Simulation summary

La₃LuO₆ (space group R3̄, #148)
functional: GGA-PBE
density: 6.611 g/cc
nearest-neighbor distance averaged over all atoms: 2.284 Å
unit-cell edge length a: 10.11 Å
lattice constant c: 11.71 Å
mean bond length between the Lu site and its 6 nearest neighbours: 2.243 Å

InBAl₂N₄ (space group Pmm2, #25)
functional: GGA-PBE
density: 4.481 g/cc
nearest-neighbor distance averaged over all atoms: 1.770 Å
unit-cell edge length a: 3.266 Å
lattice parameter b: 4.690 Å
lattice constant c: 5.701 Å
mean bond length between the B site and its 3 nearest neighbours: 1.772 Å

In₂SbAs (space group P4mm, #99)
functional: PBE+D3(BJ)
density: 6.919 g/cc
nearest-neighbor distance averaged over all atoms: 2.873 Å
unit-cell edge length a: 4.706 Å
lattice constant c: 4.620 Å
mean bond length between the As site and its 4 nearest neighbours: 2.835 Å

BiAlSe₃ (space group R3̄c, #167)
functional: GGA-PBEsol
density: 6.800 g/cc
nearest-neighbor distance averaged over all atoms: 2.594 Å
unit-cell edge length a: 7.057 Å
lattice constant c: 16.07 Å
mean bond length between the Bi site and its 3 nearest neighbours: 2.872 Å

Cd₃BiNAs₂ (space group P6̄m2, #187)
functional: r²SCAN
density: 6.357 g/cc
nearest-neighbor distance averaged over all atoms: 2.468 Å
unit-cell edge length a: 4.399 Å
lattice constant c: 11.07 Å
mean bond length between the N site and its 5 nearest neighbours: 2.488 Å

MgAg (space group R3̄m, #166)
functional: GGA-PBEsol
density: 6.059 g/cc
nearest-neighbor distance averaged over all atoms: 2.878 Å
unit-cell edge length a: 3.024 Å
lattice constant c: 13.72 Å
minimum Ag–neighbor distance d_min: 2.878 Å
experiment: MgAg (beta', Pm-3m): density = 6.013 g/cm³ (single crystal, 350 K)

half-Heusler LiMgP, +0.5% uniaxial strain along [110]
functional: GGA-PBEsol
density: 1.938 g/cc
nearest-neighbor distance averaged over all atoms: 2.582 Å
shortest P–neighbor distance in the first coordination shell: 2.582 Å
longest P–X distance (X = first-shell neighbor): 2.593 Å
average transverse strain: -0.096 %

TiO (space group P6̄m2, #187)
functional: GGA-PBEsol
density: 5.619 g/cc
nearest-neighbor distance averaged over all atoms: 2.134 Å
unit-cell edge length a: 2.791 Å
lattice constant c: 2.797 Å
minimum Ti–neighbor distance d_min: 2.134 Å
experiment: TiO (phase not stated): density = 4.95 g/cm³ (cubic)

AlB₅Sb₆ (space group P6̄2m, #189)
functional: PBE+D3(BJ)
density: 4.911 g/cc
nearest-neighbor distance averaged over all atoms: 2.187 Å
unit-cell edge length a: 6.644 Å
lattice constant c: 7.178 Å
average distance from the Sb site to the atoms in its nearest-neighbour shell: 2.169 Å

Hf₃ZrS₈ (space group P4̄m2, #115)
functional: GGA-PBE
density: 5.950 g/cc
nearest-neighbor distance averaged over all atoms: 2.534 Å
unit-cell edge length a: 4.385 Å
lattice constant c: 12.82 Å
mean bond length between the S site and its 2 nearest neighbours: 2.535 Å

Si (space group Ia3̄, #206), +1% biaxial strain in the (001) plane
functional: GGA-PBE
density: 2.490 g/cc
nearest-neighbor distance averaged over all atoms: 2.340 Å
shortest Si–neighbor distance in the first coordination shell: 2.340 Å
longest Si–X distance (X = first-shell neighbor): 2.415 Å
out-of-plane strain normal to (001): -0.544 %
experiment: Si (Si-III (gamma), cubic, Ia-3): density = 2.559 g/cm³ (metastable, after pressure release)

CaZrCSe (space group P3m1, #156)
functional: GGA-PBE
density: 3.482 g/cc
nearest-neighbor distance averaged over all atoms: 2.271 Å
unit-cell edge length a: 4.261 Å
lattice constant c: 6.741 Å
mean bond length between the Ca site and its 3 nearest neighbours: 2.555 Å

Ca3TaO4 (space group Pm-3m)
functional: GGA-PBEsol
density: 6.179 g/cc
nearest-neighbor distance averaged over all atoms: 2.306 Å
unit-cell edge length a: 4.612 Å
mean bond length between the Ta site and its 6 nearest neighbours: 2.306 Å

InSbCl₃I₃ (space group P3, #143)
functional: PBE+D3(BJ)
density: 4.370 g/cc
nearest-neighbor distance averaged over all atoms: 2.720 Å
unit-cell edge length a: 7.071 Å
lattice constant c: 6.350 Å
mean bond length between the In site and its 6 nearest neighbours: 2.745 Å

CaGa₂ (space group R3̄m, #166)
functional: GGA-PBEsol
density: 4.179 g/cc
nearest-neighbor distance averaged over all atoms: 2.781 Å
unit-cell edge length a: 3.732 Å
lattice constant c: 17.74 Å
mean bond length between the Ga site and its 3 nearest neighbours: 2.631 Å

InN (space group P6̄m2, #187)
functional: GGA-PBE
density: 7.872 g/cc
nearest-neighbor distance averaged over all atoms: 2.392 Å
unit-cell edge length a: 3.262 Å
lattice constant c: 2.948 Å
minimum In–neighbor distance d_min: 2.392 Å
experiment: InN (wurtzite, P63mc): density = 6.88 g/cm³ (300 K)

GeTiO₄ (space group Cmmm, #65)
functional: GGA-PBE
density: 4.980 g/cc
nearest-neighbor distance averaged over all atoms: 1.930 Å
unit-cell edge length a: 6.478 Å
lattice parameter b: 6.505 Å
lattice constant c: 2.920 Å
mean bond length between the Ti site and its 6 nearest neighbours: 1.968 Å

Na₂PtI₆ (space group Fm3̄m, #225)
functional: r²SCAN
density: 4.823 g/cc
nearest-neighbor distance averaged over all atoms: 2.959 Å
unit-cell edge length a: 11.13 Å
mean bond length between the Na site and its 12 nearest neighbours: 3.938 Å

Pt₈GeSi₇ (space group Pm, #6)
functional: GGA-PBE
density: 12.19 g/cc
nearest-neighbor distance averaged over all atoms: 2.441 Å
unit-cell edge length a: 5.681 Å
lattice parameter b: 3.638 Å
lattice constant c: 12.06 Å
lattice angle β of the conventional cell: 90.06 degrees

YTiO₃ (space group R3̄c, #167)
functional: GGA-PBEsol
density: 5.415 g/cc
nearest-neighbor distance averaged over all atoms: 2.042 Å
unit-cell edge length a: 5.530 Å
lattice constant c: 12.84 Å
mean bond length between the Ti site and its 6 nearest neighbours: 1.999 Å

PbSnAs₂ (space group R3m, #160)
functional: PBE+D3(BJ)
density: 5.852 g/cc
nearest-neighbor distance averaged over all atoms: 2.668 Å
unit-cell edge length a: 4.177 Å
lattice constant c: 26.80 Å
average distance from the As site to the atoms in its nearest-neighbour shell: 2.719 Å

AuInBr4 (space group P3m1)
functional: PBE+D3(BJ)
density: 6.266 g/cc
nearest-neighbor distance averaged over all atoms: 2.827 Å
unit-cell edge length a: 4.067 Å
lattice constant c: 11.68 Å
mean bond length between the Au site and its 6 nearest neighbours: 2.771 Å

K₄HgAs₂ (space group R3̄m, #166)
functional: GGA-PBEsol
density: 3.223 g/cc
nearest-neighbor distance averaged over all atoms: 2.980 Å
unit-cell edge length a: 5.713 Å
lattice constant c: 27.71 Å
mean bond length between the Hg site and its 2 nearest neighbours: 2.487 Å
experiment: a = 5.763, c = 27.696 Å (diffraction)

GeSi₂O₆ (space group C222, #21)
functional: GGA-PBE
density: 2.793 g/cc
nearest-neighbor distance averaged over all atoms: 1.636 Å
unit-cell edge length a: 5.162 Å
lattice parameter b: 9.096 Å
lattice constant c: 5.693 Å
mean bond length between the Ge site and its 4 nearest neighbours: 1.744 Å